{"formula": "GdSnN", "sg": "P4/nmm", "case": "at 0.5 GPa", "xc": "MACE-MPA-0 (machine-learned potential)", "average volume per atom [Å³/atom]": 21.9}
{"formula": "Zn4GaSn", "sg": "Pmmm", "xc": "PET-OMat-S (machine-learned potential)", "formation energy [eV/atom]": 0.09}
{"formula": "ScCuSnS3", "sg": "P2_1/m", "xc": "r2SCAN meta-GGA", "average volume per atom [Å³/atom]": 20.1}
{"formula": "CaPtSiGe2", "sg": "I4mm", "case": "-1.2% biaxial strain in the (110) plane", "xc": "HISS", "remark": "without LO-TO splitting", "highest Γ-point phonon frequency [cm^-1]": 386}
{"formula": "MgLaGe2", "sg": "P4/mmm", "case": "on the lattice of MgLaSn2", "xc": "optPBE-vdW", "remark": "without LO-TO splitting", "highest Γ-point phonon frequency [cm^-1]": 161}
{"formula": "Zr2Ir2BiSb", "sg": "P-4m2", "xc": "LDA (VWN)", "reciprocal of the direction-averaged inverse hole effective mass [mₑ]": 0.273}
{"formula": "MgCuNiAl", "sg": "F-43m", "case": "on the lattice of MgPtNiAl", "xc": "DFT-LDA", "magnetic moment [Bohr magnetons per atom]": 0.00}
{"formula": "K2TlAsBr6", "sg": "R3", "case": "on the lattice of K2TlAsCl6", "xc": "rev-vdW-DF2", "theoretical VBM–CBM gap [eV]": 1.19}
{"formula": "Ga3Al2N5", "sg": "I-4m2", "case": "at 2 GPa", "xc": "PET-OMAD-S (machine-learned potential)", "average volume per atom [Å³/atom]": 10.9}
{"formula": "TaNiSi4", "sg": "R-3m", "xc": "HSE06 hybrid DFT", "remark": "doubtful: it includes the strain energy of another functional's geometry", "formation energy [eV/atom]": -0.21}
{"formula": "Li3VS3Se", "sg": "R3m", "xc": "HSE06 hybrid DFT", "average volume per atom [Å³/atom]": 27.0}
{"formula": "Sr2Zn3HgAl4", "sg": "Amm2", "xc": "DFT (PBEsol)", "average DOS within approximately ±0.4 eV of the Fermi level [states/eV per atom]": 0.369, "Hill shear modulus [GPa]": 41.48, "VRH Young's modulus [GPa]": 101.9, "highest Gamma-point phonon wavenumber of the calculated cell [cm^-1]": 266.8, "ΔE_mix vs. I4/mmm SrZn2Al2 and I4/mmm SrHg2Al2 [meV per atom]": -4.563, "Poisson's ratio from the Hill-averaged bulk and shear moduli": 0.228}
{"formula": "Zn4Pd2GaAl", "sg": "P-6m2", "xc": "r2SCAN meta-GGA", "average DOS within approximately ±0.2 eV of the Fermi level [states/eV per atom]": 0.221}
{"formula": "Mg2CdO3", "sg": "Cmcm", "xc": "HSE06 hybrid DFT", "remark": "doubtful: it includes the strain energy of another functional's geometry", "formation energy [eV/atom]": -2.14}
{"formula": "P2Se5 (phosphorus pentaselenide)", "sg": "Fdd2", "xc": "r2SCAN meta-GGA", "conduction-band effective mass [mₑ]": 0.57}
{"formula": "Al4P2AsSb", "sg": "I-4", "xc": "PET-OMAD-S (machine-learned potential)", "formation energy [eV/atom]": -0.40}
{"formula": "YZnGa", "sg": "P6_3mc", "case": "at 4 GPa", "xc": "r2SCAN+SOC", "average volume per atom [Å³/atom]": 19.1}
{"formula": "ThNCl", "sg": "P4/nmm", "xc": "r2SCAN meta-GGA", "lattice parameter a [Å]": 4.089, "lattice parameter c [Å]": 7.010, "theoretical density [g/cm3]": 7.977, "mean nearest-neighbor separation [Å]": 2.635, "mean separation ⟨d⟩ between chlorine and its 13 closest neighbors [Å]": 3.312, "experiment": "a = 4.097, c = 6.895 Å"}
{"formula": "ZrVSn", "sg": "P4/nmm", "xc": "PET-MAD-S 1.6 (machine-learned potential)", "Hill shear modulus [GPa]": 39.61, "VRH Young's modulus [GPa]": 107.1, "second-order elastic constant C11 [GPa]": 131.0, "second-order elastic constant C12 [GPa]": 117.5, "second-order elastic constant C13 [GPa]": 100.5, "second-order elastic constant C33 [GPa]": 196.7}
{"formula": "ZrHfSe4", "sg": "C2/m", "xc": "rVV10", "lowest Γ-point phonon frequency excluding acoustic modes (imaginary reported as negative) [cm^-1]": 53.80}
{"formula": "HfTaNbC3", "sg": "Imm2", "case": "-1% uniaxial strain along [100]", "xc": "r2SCAN meta-GGA", "maximum first-shell bond length around tantalum [Å]": 2.265, "mean lateral strain ε_lat [%]": 0.218}
{"formula": "ZnCdSe2", "sg": "P3m1", "case": "2 + 2 superlattice", "xc": "r2SCAN+D4", "theoretical VBM–CBM gap [eV]": 1.26, "experiment": "ZnCdSe2 (alloy, F-43m): band gap = 2.1 eV (experimental value quoted from Adachi's 2009 compilation)"}
{"formula": "Ca2SbI", "sg": "R-3m", "xc": "PET-OMAD-S (machine-learned potential)", "remark": "without LO-TO splitting", "highest Γ-point phonon frequency [cm^-1]": 199}
{"formula": "Nb2WAl3", "sg": "R-3m", "xc": "SevenNet-l3i5 (machine-learned potential)", "remark": "without LO-TO splitting", "highest Γ-point phonon frequency [cm^-1]": 599}